DFT results

crystal, space group, case, observed, method, remark, result
AlK3P2, #72, +2.4% (001) biaxial strain, unstrained AlK3P2 (P-1): volume 29.67 Å³/atom (diffraction), PET-MAD-S 1.6 (machine-learned potential), -, average volume per atom 30.0 Å^3/atom
Tl2H2I3Br, #42, +0.5% (001) biaxial strain, -, r²SCAN, -, lowest zone-centre optic mode frequency (negative when imaginary) 18.67 cm⁻¹
ordered Y2Se1.5S1.5, #26, lattice parameters set to La4Se3S3 values, -, r²SCAN, "doubtful: a control may not isolate what it is meant to, or may not be quite as described", theoretical bandgap 1.50 eV
ordered InP0.5Sb0.5, #26, -, -, r²SCAN0, -, theoretical bandgap 1.34 eV
Pb5Ge4Si3, #156, -, -, r²SCAN+SOC, -, electronic density of states near the Fermi level (within about 0.4 eV) 0.282 states/eV per atom
Ti3Mo2Ni, P4/mmm, -, -, HSE06, -, formation energy per atom -0.14 eV per atom
ordered HgS0.25Te0.25Se0.5, #8, -, -, SG4, -, theoretical bandgap 0.00 eV
Hf2ZrTi3N6, C2/m, -, -, LDA, -, average volume per atom 10.2 Å^3/atom
Co4Ca2B4ON, #65, +1.2% uniaxial strain parallel to [100], -, r²SCAN, -, largest O–ligand distance in the first coordination shell 1.561 angstrom; average strain perpendicular to the loading direction -0.246 %
PtZnGe4N4, P42/mcm, -, -, N12-SX, -, theoretical minimum vertical band gap 2.636 eV
InRh2Fe, #123, -, -, N12, -, electronic density of states near the Fermi level (within about 0.2 eV) 0.878 states/eV per atom; mean Fermi velocity ⟨v_F⟩ 2.214 10⁵ m/s; spin polarization near E_F -73.85 %; G_H 53.00 GPa; Hill Young's modulus E_H 145.0 GPa; C11 210.8 GPa
AgIn2Au, I4mm, -, -, PBEsol, -, theoretical bandgap 0.00 eV
Zn4RhCu, I4/mmm, -, -, r²SCAN, -, G_H 49.24 GPa; Hill Young's modulus E_H 128.4 GPa; VRH Poisson's ratio 0.304
WPt2Ni, I4/mmm, on the lattice of WRu2Ni, -, AM05, -, net magnetic moment μ 0.00 Bohr magnetons per atom
Na2Pt, Fm-3m, -, -, PBEsol, -, formation energy per atom 0.22 eV per atom
Sr4N2Se, #63, -, -, PBEsol, -, bulk modulus K 54 GPa
ordered In0.25Ga0.75P0.5As0.5, #160, +3.38% [0001]/[1-100] shear strain, -, MACE-MPA-0 (machine-learned potential), without LO-TO splitting, ω_max(Γ) 342 cm⁻¹
TiAg2NaF7, #8, -, -, PBEsol, -, direction-averaged optical dielectric constant 3.268; zero-frequency electronic refractive index (directional average) 1.808
ZnO, #156, +1.2% (0001) biaxial strain, -, HSE06, -, lowest zone-centre optic mode frequency (negative when imaginary) 61.99 cm⁻¹
HfNa2Li2Te4, #21, -, -, rev-vdW-DF2, doubtful, electron effective mass 0.79 m_e
Al2Mo2C, #194, -, -, BEEF-vdW, -, electronic density of states near the Fermi level (within about 0.2 eV) 0.387 states/eV per atom
HgNa2SiS4, #121, -, -, HSE06, -, theoretical bandgap 2.31 eV
CdScAsSe, R3m, -, -, RPA@r²SCAN, -, formation energy per atom -0.87 eV per atom
Nb2InScO8, #3, -, -, LDA, -, average volume per atom 11.4 Å^3/atom
SnPbK2As2, #156, -, -, LDA, -, lowest zone-centre optic mode frequency (negative when imaginary) 35.73 cm⁻¹
CrYF6, #225, lattice parameters set to YTiF6 values, -, r²SCAN+rVV10, -, theoretical bandgap 3.38 eV
Hf2Ge, I4/mcm, "-3% biaxial strain in the (001) plane, other dimensions held", -, PET-OMat-S (machine-learned potential), without LO-TO splitting, ω_max(Γ) 265 cm⁻¹
CdSnO3, Pnma, -, -, SevenNet-l3i5 (machine-learned potential), without LO-TO splitting, ω_max(Γ) 655 cm⁻¹
cubic antiperovskite Ca3GeO, #221, external pressure of 8 GPa, "Ca3GeO (Imma): optical gap 0.8 eV (from a Tauc plot for a direct gap, at room temperature, by diffuse reflectance, on a pressed powder)", HSE06, -, theoretical bandgap 0.37 eV
Mn3AuN, Pm-3m, -, a = 4.023 Å (perovskite), r²SCAN, not the ground state, crystal density 9.609 g/cc; ⟨d_NN⟩ 2.176 angstrom; lattice parameter along the a axis 4.019 angstrom; mean Mn-site bond distance (CN = 2) 2.010 angstrom
AlScSr2O6, #225, -, -, MACE-MPA-0 (machine-learned potential), -, bulk modulus K 135 GPa
ordered Cd0.2Hg0.4Zn0.4S, #160, -, -, PBEsol, -, formation energy per atom -0.51 eV per atom